DFT results

When tetragonal MnCuAlSn (space group P4mm) is calculated with PBE, the density of states within about 0.4 eV of the Fermi level is 0.567 states/eV per atom and the largest spin moment on one atom is 2.583 μB.
We ran PET-OMAD-S (machine-learned potential) on orthorhombic WVGe2 (space group Pmm2) and found that its formation energy is -0.02 eV/atom.
We ran PBEsol on cubic ScPb2PS6 (space group Fm-3m) (under 2 GPa pressure) and found that its lattice constant a is 9.277 Å, its density is 5.679 g/cm³, its mean distance to the nearest neighbour is 2.441 Å, its shortest distance from Sc to its first shell of neighbours is 2.437 Å, its longest distance from Sc to its first shell of neighbours is 2.437 Å and its change in volume is -2.535 %.
We ran PBE on monoclinic Pt2Co2SiGe3 (space group Pm) and found that its volume is 14.8 Å³/atom.
When TiRh (phase not stated) is measured, the band gap is 0 eV (a metal, no gap). We ran rSCAN on L10 TiRh and found that its theoretical band gap is 0.00 eV.
When NaLiTa2S6 (space group Cmmm) is calculated with r2SCAN, the formation energy is -1.06 eV/atom.
When tetragonal In2ClI (space group P4/mmm) is calculated with r2SCAN, the hole mass (harmonic mean over directions) is 0.235 m_e, the shear modulus (Hill average) is 5.20 GPa, the Young's modulus (Hill average) is 14.19 GPa, the elastic constant C11 is 25.30 GPa and the elastic constant C12 is 20.27 GPa.
Measurements on unstrained BaTiO3 (P4mm) find a highest zone-centre phonon of 519 cm⁻¹ (polycrystal, Raman). When tetragonal perovskite BaTiO3 (under biaxial strain of +3% in the (100) plane) is calculated with LDA (remark: without LO-TO splitting), the highest zone-center phonon frequency is 544 cm-1.